DFT results

In experiments on W (Im-3m), the volume is 15.85 Å³/atom (diffraction). Within DFT (PBEsol), W is found to have a mean atomic volume of 15.7 Å^3/atom.

monoclinic CoFe3P4O16 [No. 6] was studied in PBE+U, where its mean atomic volume equals 11.9 Å^3/atom.

orthorhombic ordered GaP0.5As0.5 [No. 31] ((001)-plane biaxial strain: +2%) was studied in GFN1-xTB (tight binding), where its mean atomic volume equals 23.7 Å^3/atom.

Within PET-OMAD-S+D3(BJ) (machine-learned potential), trigonal ordered WS1.75Te0.25 [No. 156] (under uniaxial strain of -3% in the [11-20] direction) is found to have a mean atomic volume of 17.0 Å^3/atom.

Within SevenNet-0 (machine-learned potential), cubic ordered Cd0.75Zn0.25Se [No. 215] is found to have a mean atomic volume of 28.3 Å^3/atom.

tetragonal AuNaCs2Cl6 [No. 139] ((110)-plane biaxial strain: +1.2%) was studied in DFT (PBE), where its mean atomic volume equals 33.3 Å^3/atom.

In experiments on unstrained AlLaO3 (Pm-3m), the volume is 11.08 Å³/atom (diffraction). cubic perovskite AlLaO3 ((001)-plane biaxial strain: +0.8%) was studied in DFT (PBE), where its mean atomic volume equals 11.2 Å^3/atom.

Within AM05, cubic FeV6Ge [No. 200] is found to have a mean atomic volume of 12.5 Å^3/atom.

Within DFT (PBEsol), monoclinic Ta3Zr2C5 [No. 12] ((001)-plane biaxial strain: +0.75%) is found to have a mean atomic volume of 11.7 Å^3/atom.

Within DFT (r2SCAN), tetragonal Ti2ZrBa3O9 [No. 99] is found to have a mean atomic volume of 13.5 Å^3/atom.

Within DFT (PBE), RhAl3 [Pm-3m] is found to have a mean atomic volume of 14.5 Å^3/atom.

Within rev-vdW-DF2, trigonal Bi2Ca2Se5 [No. 164] is found to have a mean atomic volume of 27.8 Å^3/atom.